Calculated properties

Crystal & Space group & System & Functional & Result & observed \\
\hline
BeTe & F-43m & at 2 GPa & HSE06 & calculated bandgap 2.53 eV & BeTe (zincblende, F-43m) at ambient pressure: band gap = 2.7 eV \\
TiWCuAl & F-43m & - & r2SCAN & enthalpy of formation 0.08 eV atom⁻¹ & - \\
GaAl$_2$P$_3$ & I$\bar{4}$m2, tetragonal & - & optB88-vdW & average volume per atom 20.9 Å3/atom & - \\
fcc iridium & - & +1.8% shear strain between [001] and [110] & PBEsol & λ$_{ep}$ 0.401; 300 K electron mean free path 9.032 nm & unstrained Ir (Fm-3m): electron–phonon coupling constant = 0.34 (by McMillan's formula, inverted McMillan formula from Tc and the Debye temperature) \\
AgIr & P4/mmm, tetragonal & - & TPSS & net magnetization 0.36 μB/atom & - \\
rock-salt BaSe & Fm-3m & at 6 GPa & optB88-vdW & m$_e$* 0.34 mₑ & - \\
VMoN$_2$ & Imm2, orthorhombic & - & PBE & D(E) averaged from about 0.2 eV below to about 0.2 eV above E$_F$ 0.493 states/eV per atom; mean Fermi velocity ⟨v$_F$⟩ 3.897 10⁵ m/s & - \\
zinc-blende SiGe & F-43m & - & PBEsol & lattice parameter along the a axis 5.538 Å; density ρ 3.939 g/cm³; average distance from each atom to its closest neighbor 2.398 Å; shortest center-to-vertex distance in the Ge coordination polyhedron 2.398 Å; largest Ge–ligand distance in the first coordination shell 2.398 Å & - \\
thallium bismuth sulfide (TlBiS$_2$) & R$\bar{3}$m, rhombohedral & - & PBE0@PBE & calculated bandgap 1.09 eV & band gap = 0.4 eV \\
antifluorite sodium sulphide & Fm$\bar{3}$m, cubic & - & PBE & average volume per atom 23.6 Å3/atom & volume = 23.39 Å³/atom (diffraction) \\
diamond (carbon) & - & +0.8% uniaxial strain along [001] & PBE+D2 & average volume per atom 5.7 Å3/atom & unstrained C (Fd-3m): volume = 5.67 Å³/atom (313 K, diffraction) \\
GaAlN2 & P3m1 & - & PBEsol & density ρ 4.743 g/cm³; average distance from each atom to its closest neighbor 1.911 Å; lattice parameter along the a axis 3.147 Å; c-axis length 10.18 Å; Ga-site bond length averaged over the 4 nearest neighbours 1.938 Å & - \\